We ran PBE+D3(BJ) on a neutral Vac$_{\mathrm{Bi}}$ center (site 1 of 2) in ordered Bi$_2$S$_{1.5}$Te$_{1.5}$ (P$\bar{1}$, #2) (supercell of 30 atoms) and found that its calculated maximum gap around the Fermi energy is 0.251 eV and its calculated energy of the lowest unoccupied state relative to the highest occupied state is 0.000 eV. In the lab, undoped Bi2S1.5Te1.5 (alloy, R-3m) shows a band gap of 0.2 eV (ARPES at 10-80 K).
When Re$_2$SbS$_2$ (P2$_1$/m, #11) is calculated with DFT-PBE, the ΔH$_f$ is -0.1 eV/atom.